Simulation summary

- Ge2Sb2Te5 (Cm), -1% biaxial strain in the (001) plane: DFT (PBEsol) cell parameter a 13.22 angstrom, b-axis lattice constant 5.950 angstrom, lattice parameter c 9.383 angstrom, volumetric mass density 6.433 g/cm3, mean nearest-neighbour distance 2.847 angstrom, shortest bond length from Ge to its first coordination sphere 2.744 angstrom [observed: unstrained Ge2Sb2Te5 (trigonal, P-3m1): density = 6.35 g/cm³ (single crystal, X-ray density)]
- monoclinic TaMoCo₃Ni₃ (Pm, monoclinic), (001)-plane biaxial strain: -0.75%: DFT (PBE) cell parameter a 5.055 angstrom, b-axis lattice constant 4.126 angstrom, lattice parameter c 5.152 angstrom, volumetric mass density 11.09 g/cm3, mean nearest-neighbour distance 2.485 angstrom, shortest bond length from Mo to its first coordination sphere 2.516 angstrom
- trigonal ScGe₂SbTe₅ (P3m1, trigonal), uniaxial strain ∥ [112̄0]: +1.2%: rev-vdW-DF2 cell parameter a 4.218 angstrom, lattice parameter c 17.00 angstrom, volumetric mass density 5.979 g/cm3, mean nearest-neighbour distance 2.924 angstrom, shortest bond length from Te to its first coordination sphere 2.886 angstrom, largest Te–ligand distance in the first coordination shell 3.269 angstrom
- Pt2Mo-type VNi₂ (Immm, orthorhombic): DFT (PBE) cell parameter a 2.536 angstrom, b-axis lattice constant 3.562 angstrom, lattice parameter c 7.613 angstrom, volumetric mass density 8.128 g/cm3, mean nearest-neighbour distance 2.523 angstrom, shortest bond length from Ni to its first coordination sphere 2.520 angstrom [observed: a = 2.559, b = 3.549, c = 7.641 Å (diffraction, on the paper's own axes)]
- trigonal S (P3₂21, trigonal), uniaxial strain ∥ [11̄00]: +1.5%: PBE+D3(BJ) (remark: doubtful) cell parameter a 4.319 angstrom
- hexagonal ordered W₀.₅Mo₀.₅S₂ (P6̄m2, hexagonal), pressure: 1.5 GPa: PBE+D3(BJ) cell parameter a 3.138 angstrom, lattice parameter c 11.89 angstrom, volumetric mass density 6.683 g/cm3, mean nearest-neighbour distance 2.398 angstrom, shortest bond length from S to its first coordination sphere 2.394 angstrom, largest S–ligand distance in the first coordination shell 2.402 angstrom
- Al3B3N5P (P3m1): rev-vdW-DF2 (remark: doubtful: the cell's symmetry or starting geometry may have kept it from a lower structure) cell parameter a 2.984 angstrom, lattice parameter c 19.00 angstrom, volumetric mass density 2.429 g/cm3, mean nearest-neighbour distance 1.728 angstrom
- hexagonal Zn₄InScO₇ (P6₃/mmc, hexagonal), (0001)-plane biaxial strain: +1%: DFT (r2SCAN) cell parameter a 3.382 angstrom, lattice parameter c 32.96 angstrom, volumetric mass density 5.423 g/cm3, mean nearest-neighbour distance 1.991 angstrom, shortest bond length from Zn to its first coordination sphere 1.957 angstrom, largest Zn–ligand distance in the first coordination shell 2.040 angstrom
- VTaO4 (I-4m2), -1% biaxial strain in the (110) plane: DFT (PBEsol) cell parameter a 3.875 angstrom, lattice parameter c 9.560 angstrom, volumetric mass density 6.848 g/cm3, mean nearest-neighbour distance 1.972 angstrom, shortest bond length from V to its first coordination sphere 1.977 angstrom, largest V–ligand distance in the first coordination shell 2.048 angstrom
- tetragonal Fe₂CoNi (P4/mmm, tetragonal), (001)-plane biaxial strain: +1%: DFT (PBE) cell parameter a 2.920 angstrom, volumetric mass density 8.226 g/cm3, mean nearest-neighbour distance 2.470 angstrom, shortest bond length from Co to its first coordination sphere 2.468 angstrom, largest Co–ligand distance in the first coordination shell 2.920 angstrom, out-of-plane strain ε⊥ for the (001) orientation -1.724 %
- triclinic CsBe₃FeF₉ (P1, triclinic): PBE+U cell parameter a 6.923 angstrom, b-axis lattice constant 6.941 angstrom, lattice parameter c 10.04 angstrom
- trigonal Bi₃Te₂S (P3̄m1, trigonal), (0001)-plane biaxial strain: -1.6%: PBE+D3(BJ) cell parameter a 4.251 angstrom, lattice parameter c 23.64 angstrom, volumetric mass density 8.205 g/cm3, mean nearest-neighbour distance 2.979 angstrom, shortest bond length from Bi to its first coordination sphere 2.766 angstrom, largest Bi–ligand distance in the first coordination shell 3.205 angstrom [observed: unstrained Bi3Te2S (sulphotsumoite, P-3m1): a = 4.316, c = 23.43 Å, density = 8.13 g/cm³ (calculated from cell, X-ray)]